DFT results

Zr4GeC2P (P-6m2) by PBEsol → mean density of states in a window of roughly ±0.2 eV centred on EF 0.346 states/eV per atom, Hill shear modulus 106.3 GPa, E_VRH 262.9 GPa, elastic stiffness coefficient c11 285.8 GPa, elastic stiffness coefficient c12 90.56 GPa, elastic stiffness coefficient c13 112.2 GPa
PtAuMoTa (Pmmm) by HSE06 → mean density of states in a window of roughly ±0.2 eV centred on EF 0.618 states/eV per atom, average band velocity magnitude at EF 4.326 10⁵ m/s, Hill shear modulus 104.9 GPa, E_VRH 276.7 GPa, Poisson's ratio (Voigt–Reuss–Hill average) 0.319, longitudinal wave speed cL in a polycrystal 4.762 km/s
D019 Co3W, (0001) in-plane biaxial strain of -3% by PBEsol+SOC → mean density of states in a window of roughly ±0.2 eV centred on EF 0.906 states/eV per atom, largest on-site spin moment 0.243 μB, max. abs. orbital moment on a single atom 0.008 μB
AgY2 (P4/mmm), on the lattice of MgY2 by revTPSS → mean density of states in a window of roughly ±0.2 eV centred on EF 1.259 states/eV per atom
IrTa (Pnma) by HISS → mean density of states in a window of roughly ±0.2 eV centred on EF 0.243 states/eV per atom
RhIrCaO6 (P312) by PBEsol → mean density of states in a window of roughly ±0.2 eV centred on EF 0.732 states/eV per atom, degree of spin polarisation around EF 58.33 %, Hill shear modulus 42.04 GPa, E_VRH 111.0 GPa, elastic stiffness coefficient c11 220.2 GPa, elastic stiffness coefficient c12 128.6 GPa
Cu8Ru (I4/mmm), at 3 GPa by r²SCAN → mean density of states in a window of roughly ±0.2 eV centred on EF 0.631 states/eV per atom
Pt6MoTa (P-6m2) by PBEsol → mean density of states in a window of roughly ±0.2 eV centred on EF 0.548 states/eV per atom, Hill shear modulus 113.5 GPa, E_VRH 301.7 GPa, elastic stiffness coefficient c11 480.2 GPa, elastic stiffness coefficient c12 214.0 GPa, elastic stiffness coefficient c13 198.3 GPa
AlScBa (P4/nmm) by revTPSS → mean density of states in a window of roughly ±0.2 eV centred on EF 0.704 states/eV per atom
RuGe2 (C2/m), +0.5% [100] uniaxial strain by r2SCAN+rVV10 → mean density of states in a window of roughly ±0.2 eV centred on EF 0.166 states/eV per atom, strain-induced change in total energy 0.345 meV/atom, uniaxial tensile stress (negative in compression) 1.491 GPa
Al3PtRu2 (Cmmm) by HSE06 → mean density of states in a window of roughly ±0.2 eV centred on EF 0.156 states/eV per atom
InHf2N (R3m) by PBEsol → mean density of states in a window of roughly ±0.2 eV centred on EF 0.377 states/eV per atom, average band velocity magnitude at EF 4.595 10⁵ m/s, Hill shear modulus 94.47 GPa, E_VRH 235.5 GPa, elastic stiffness coefficient c11 286.7 GPa, elastic stiffness coefficient c12 74.82 GPa
PtFeSrP2 (I-4m2) by PBEsol → mean density of states in a window of roughly ±0.2 eV centred on EF 0.591 states/eV per atom, Hill shear modulus 45.27 GPa, E_VRH 117.7 GPa, elastic stiffness coefficient c11 204.7 GPa, elastic stiffness coefficient c12 84.36 GPa, elastic stiffness coefficient c13 62.89 GPa
Sn3TeSe5 (R3), on the lattice of Pt3TeSe5 by r2SCAN+rVV10 → mean density of states in a window of roughly ±0.2 eV centred on EF 0.184 states/eV per atom
Y2RuNi (P4/mmm) by HSE12 → mean density of states in a window of roughly ±0.2 eV centred on EF 0.282 states/eV per atom
Ba2AuIn3 (Cm) by optB86b-vdW → mean density of states in a window of roughly ±0.2 eV centred on EF 0.677 states/eV per atom
Zn4Ag3Pd (P4/mmm) by r²SCAN → mean density of states in a window of roughly ±0.2 eV centred on EF 0.274 states/eV per atom
GaIr2Hf (I4/mmm), (001) in-plane biaxial strain of -2.4% by r2SCAN+D3(BJ) → mean density of states in a window of roughly ±0.2 eV centred on EF 0.261 states/eV per atom, average band velocity magnitude at EF 8.575 10⁵ m/s, strain-induced change in total energy 19.36 meV/atom, mean in-plane stress σ∥ (positive = tensile) -8.333 GPa
ZrPb (Cmcm) by r²SCAN → mean density of states in a window of roughly ±0.2 eV centred on EF 0.502 states/eV per atom
Pd4Mo (R-3m), (0001) in-plane biaxial strain of -1.5% by TM → mean density of states in a window of roughly ±0.2 eV centred on EF 1.293 states/eV per atom, strain-induced change in total energy 10.11 meV/atom, mean in-plane stress σ∥ (positive = tensile) -7.352 GPa
Sc2N (P63mc) by HSE06 → mean density of states in a window of roughly ±0.2 eV centred on EF 0.521 states/eV per atom
Sn2Ru2LaCa (P4mm), (001) in-plane biaxial strain of +4.5% by LDA → mean density of states in a window of roughly ±0.2 eV centred on EF 0.633 states/eV per atom, strain-induced change in total energy 53.21 meV/atom, mean in-plane stress σ∥ (positive = tensile) 7.817 GPa
dimolybdenum nitride (P-31m), with the lattice vectors of Ta2N by PBEsol → mean density of states in a window of roughly ±0.2 eV centred on EF 0.666 states/eV per atom
AlIr3Ti2 (P4/mmm) by PBEsol → mean density of states in a window of roughly ±0.2 eV centred on EF 0.603 states/eV per atom, Hill shear modulus 111.9 GPa, E_VRH 291.8 GPa, elastic stiffness coefficient c11 449.1 GPa, elastic stiffness coefficient c12 123.7 GPa, elastic stiffness coefficient c13 180.1 GPa
MgPt5As (P4/mmm) by PBEsol → mean density of states in a window of roughly ±0.2 eV centred on EF 0.430 states/eV per atom
Al6ZnCa2 (C2/m) by HSE06 → mean density of states in a window of roughly ±0.2 eV centred on EF 0.309 states/eV per atom
SnV2 (I4/mmm), at 3 GPa by PBEsol → mean density of states in a window of roughly ±0.2 eV centred on EF 0.668 states/eV per atom, average band velocity magnitude at EF 3.293 10⁵ m/s
Al2Pt2Ir (P-3m1), at 10 GPa by HSE06 → mean density of states in a window of roughly ±0.2 eV centred on EF 0.194 states/eV per atom
SnSrN (P4/nmm) by PBEsol → mean density of states in a window of roughly ±0.2 eV centred on EF 0.202 states/eV per atom, Hill shear modulus 41.64 GPa, E_VRH 103.6 GPa, elastic stiffness coefficient c11 98.18 GPa, elastic stiffness coefficient c12 49.29 GPa, elastic stiffness coefficient c13 32.72 GPa
D022 NbPd3 (I4/mmm), -0.5% biaxial strain in the (110) plane by WC → mean density of states in a window of roughly ±0.2 eV centred on EF 0.478 states/eV per atom, average band velocity magnitude at EF 4.512 10⁵ m/s
PdNi4AlP (P4/mmm) by HISS → mean density of states in a window of roughly ±0.2 eV centred on EF 0.110 states/eV per atom
D03 triiron silicide, -2.4% [001] uniaxial strain by PBEsol → mean density of states in a window of roughly ±0.2 eV centred on EF 0.927 states/eV per atom, average band velocity magnitude at EF 2.036 10⁵ m/s, degree of spin polarisation around EF 18.17 %, largest on-site spin moment 2.471 μB, strain-induced change in total energy 3.581 meV/atom, uniaxial tensile stress (negative in compression) -4.494 GPa [experimental value: unstrained Fe3Si (Fm-3m): ordered moment 2.4 μB (for Fe)]